Calculations on Bi4Se5S (C2/m) with r2SCAN+rVV10 yield a volume of 30 Å³/atom. With DFT (r2SCAN), we obtain for ordered HfOs2Sn0.5Ge0.5 (R-3m, rhombohedral) a volume of 16 Å³/atom. Calculations on CAsOF7 (Cm) with r2SCAN+D4 yield a volume of 13 Å³/atom. Calculations on Al2WN4 (I-42d, tetragonal) with DFT (r2SCAN) yield a volume of 12 Å³/atom. When Be4TeO7 (F-43m) is measured, the volume is 9.06 Å³/atom (diffraction). Calculations on Be4TeO7 (F-43m) with DFT (r2SCAN) yield a volume of 9 Å³/atom. Calculations on Ba8Fe7GaSi4O28 (P1, triclinic) with r2SCAN+U yield a volume of 16 Å³/atom. Calculations on Ga4Al (I4/m) with DFT (r2SCAN) yield a volume of 17 Å³/atom. With DFT (r2SCAN), we obtain for K14TlY10Sc5S30 (C2/m, monoclinic) a volume of 25 Å³/atom. With r2SCAN+rVV10, we obtain for K2HfReO6 (P-6m2, hexagonal) a volume of 14 Å³/atom. With DFT (r2SCAN), we obtain for ScGaS3 (Cc, monoclinic) a volume of 24 Å³/atom. With r2SCAN+U, we obtain for CdNiO2 (R-3m, rhombohedral) a volume of 11 Å³/atom. Calculations on Ti2NTe2 (I4/mmm, tetragonal) with r2SCAN+D4 yield a volume of 22 Å³/atom. Measurements on RbAlF4 (P4/mbm) find a volume of 13.84 Å³/atom (diffraction). Calculations on rubidium tetrafluoroaluminate (P4/mbm, tetragonal) with DFT (r2SCAN) yield a volume of 14 Å³/atom. With r2SCAN+rVV10, we obtain for Li6Zn2In4Ga8Se12S5 (P-3m1, trigonal) a volume of 23 Å³/atom. With DFT-PBEsol, we obtain for TaNb2N4 (I4/mmm, tetragonal) a volume of 11 Å³/atom. With HSE06+D3, we obtain for ordered Hg0.2Cd0.8Te (R3m, rhombohedral) a volume of 34 Å³/atom. Calculations on Ag2MgIn4Te4Se4 (P-42m, tetragonal) with r2SCAN+D4 yield a volume of 31 Å³/atom. With r2SCAN+U, we obtain for Na2PbNiO4 (P4122, tetragonal) a volume of 12 Å³/atom. Calculations on Al4ZrCN4 (R3m, rhombohedral) with DFT (r2SCAN) yield a volume of 11 Å³/atom. Calculations on Sm3Pd4As4 (Immm) with DFT (r2SCAN) yield a volume of 19 Å³/atom. With r2SCAN+D4, we obtain for AuSbSe (Pca21) a volume of 26 Å³/atom. Calculations on BeSiSe3 (Cm, monoclinic) with DFT (r2SCAN) yield a volume of 22 Å³/atom. Calculations on NbGe (Cmcm, orthorhombic) with DFT (r2SCAN) yield a volume of 17 Å³/atom. With r2SCAN+U, we obtain for Lu5Mo2O12 (C2, monoclinic) a volume of 13 Å³/atom.